Calculated properties

Mg2TiF6 (P42/mnm)
functional: DFT-r2SCAN
theoretical E_g^dir: 1.24 eV

K2BaI4 (potassium barium iodide) (I-42d)
functional: DFT-HSE06
theoretical E_g^dir: 4.95 eV

CuAc2O4 (copper actinium oxide) (I4/mmm)
functional: DFT-r2SCAN
theoretical E_g^dir: 0.38 eV

rock-salt sodium chloride (Fm-3m)
functional: PBE0
theoretical E_g^dir: 7.18 eV
density ρ: 2.15 g/cm³
measured: band gap = 8.75 eV (rock salt, mostly low-temperature values), density = 2.16 g/cm³ (300 K)

PbPd2O6 (lead palladium oxide) (P-31m)
functional: DFT-HSE06
theoretical E_g^dir: 1.27 eV

CsBF4 (P4/nmm)
functional: DFT-HSE06
theoretical E_g^dir: 9.73 eV
density ρ: 3.42 g/cm³
formation energy with respect to competing phases: 24 meV per atom
measured: CsBF4 (barite type, Pnma): density = 3.305 g/cm³

rubidium iodide (I4/mcm)
functional: DFT-PBE
theoretical E_g^dir: 3.73 eV
measured: RbI (rocksalt, Fm-3m): band gap = 6.1 eV

Al2VO4 (aluminum vanadium oxide) (Imma)
functional: DFT-HSE06
theoretical E_g^dir: 2.80 eV
density ρ: 4.20 g/cm³

RbPd2S2 (rubidium palladium sulfide) (P-6m2)
functional: HSEsol
theoretical E_g^dir: 1.71 eV
density ρ: 4.92 g/cm³
formation energy with respect to competing phases: 80 meV per atom

K2NaCoCl6 (potassium sodium cobalt chloride) (C2/m)
functional: DFT-HSE06
theoretical E_g^dir: 3.17 eV

CsAu3Se2 (cesium gold selenide) (P-3m1)
functional: r²SCAN+rVV10
theoretical E_g^dir: 2.15 eV

BaSrScNbO6 (P42/m)
functional: DFT-HSE06
theoretical E_g^dir: 4.37 eV
density ρ: 5.65 g/cm³
formation energy with respect to competing phases: 12 meV per atom

RbLiWO4 (rubidium lithium tungsten oxide) (Cc)
functional: DFT-r2SCAN
theoretical E_g^dir: 5.36 eV

Be4SiN4 (Cm)
functional: DFT-r2SCAN
theoretical E_g^dir: 4.97 eV

CrVO3 (chromium vanadium oxide) (P2/c)
functional: r²SCAN+U
theoretical E_g^dir: 1.19 eV

potassium alanate (I41/a)
functional: DFT-HSE06
theoretical E_g^dir: 6.13 eV

Rb3CuSnO5 (P21/m)
functional: DFT-HSE06
theoretical E_g^dir: 3.00 eV

PbB6O10 (C2/c)
functional: DFT-HSE06
theoretical E_g^dir: 5.36 eV
density ρ: 3.57 g/cm³

TiVBr4F2 (P2/c)
functional: r²SCAN+U+rVV10
theoretical E_g^dir: 0.98 eV

LuZn2PS2 (P63mc)
functional: DFT-HSE06
theoretical E_g^dir: 2.62 eV

KNaAg2(CO3)2 (Cm)
functional: DFT-PBEsol
theoretical E_g^dir: 1.57 eV

Li2Fe4O7 (P1)
functional: r²SCAN+U
theoretical E_g^dir: 2.21 eV

cubic cesium lithium molybdate
functional: r²SCAN0
theoretical E_g^dir: 7.45 eV
density ρ: 3.23 g/cm³
formation energy with respect to competing phases: 80 meV per atom
measured: optical gap = 4.2 eV (single crystal, optical absorption edge)

Pd2SeSCl2 (Cm)
functional: DFT-HSE06
theoretical E_g^dir: 2.47 eV

NiWN2 (nickel tungsten nitride) (P63/mmc)
functional: DFT-HSE06
theoretical E_g^dir: 0.26 eV

SnVF8 (tin vanadium fluoride) (C2/m)
functional: DFT-HSE06
theoretical E_g^dir: 4.15 eV

ReTcF8 (rhenium technetium fluoride) (P4/mmm)
functional: r²SCAN+rVV10
theoretical E_g^dir: 0.26 eV

RbRu(CN)3 (Fm-3m)
functional: r²SCAN+rVV10
theoretical E_g^dir: 3.13 eV

LiAuS (lithium gold sulfide) (Fddd)
functional: DFT-HSE06
theoretical E_g^dir: 2.09 eV

CaP3 (P-1)
functional: DFT-HSE06
theoretical E_g^dir: 0.30 eV

YNiF7 (yttrium nickel fluoride) (P21)
functional: DFT-r2SCAN
theoretical E_g^dir: 1.90 eV

NaPbO(BO3) (Pnma)
functional: DFT-r2SCAN
theoretical E_g^dir: 1.63 eV